First-principles data

Within PBEsol, a (11-20) slab of TaN (roughly 9 angstroms thick) is found to have a workfunction of 4.5 eV.
Within PBE, BaSr2Zr2Nb2O12 (space group #160) (remark: doubtful: it includes the strain energy of another functional's geometry) is found to have a ΔE_f of -3.0 eV/atom.
Within PET-OMat-S (machine-learned potential), Fe3Co(010) surface (space group #65) (4.0 Å thick) is found to have a specific surface energy of 2.4 J m-2.
Within PBE+D3(BJ), neutral antisite Ga on the Al sublattice (site 1 of 2) in InGaAlN3 (space group #156) (36-atom cell, μ_i = μ_i(pure element)) (remark: doubtful: it includes the strain energy of another functional's geometry) is found to have an E_form of 1.6 eV.
A neutral Li interstitial in Li2CrO4 (space group Cmcm) (28-atom cell) was studied in PBEsol, where its total magnetization of the cell equals 0.999 Bohr magnetons and its largest atomic spin magnetic moment equals 0.300 Bohr magnetons.
ordered Hf0.5Ti0.5O2(001) surface (space group #12) (14.5 Å thick) was studied in PBEsol, where its specific surface energy equals 0.9 J m-2.
ordered Cd0.5Zn0.5Te(11-20) surface (space group #160) (6.6 Å thick) was studied in PBEsol, where its specific surface energy equals 0.3 J m-2.
Within PW91, a neutral Co-site vacancy in CrFeCoSi (space group #216) (32-atom cell, μ_i = μ_i(pure element)) (remark: doubtful: it includes the strain energy of another functional's geometry) is found to have an E_form of 1.1 eV.
Within revTPSS, rock-salt MgS (space group Fm-3m) is found to have a volume per atom of 18 Å³/atom. In the lab, it shows a volume of 17.61 Å³/atom (diffraction).
AuAlTe2(11-20) surface (space group #160) (8.9 Å thick) was studied in revPBE+D3(BJ) (remark: doubtful: it includes the strain energy of another functional's geometry), where its specific surface energy equals 0.2 J m-2.
Within r2SCAN, TiSi2-type TiGe2 is found to have an electronic density of states near the Fermi level (within about 0.2 eV) of 0.335 states/eV per atom.
A P-on-Ta substitution (site 2 of 2) in TaC (space group #186) (1-in-16 replacement) was studied in PET-MAD-S 1.6 (machine-learned potential), where its substitution energy E_sub equals 2.2 eV.
wurtzite InSb(11-20) surface (4.7 Å thick) was studied in PET-OMAD-S (machine-learned potential), where its specific surface energy equals 0.4 J m-2.
A neutral Mg-on-Ti antisite in Mg2TiGeO6 (space group R3) (40-atom cell, from the pure elements) was studied in LDA (remark: doubtful: it includes the strain energy of another functional's geometry), where its E_form equals 7.1 eV.
GaInO3(0001) surface (space group #148) (18.8 Å thick) was studied in rSCAN, where its IP equals 6.6 eV.
HfTa2C3 (space group #164) was studied in MACE-MPA-0 (machine-learned potential), where its c44 equals 246.6 GPa.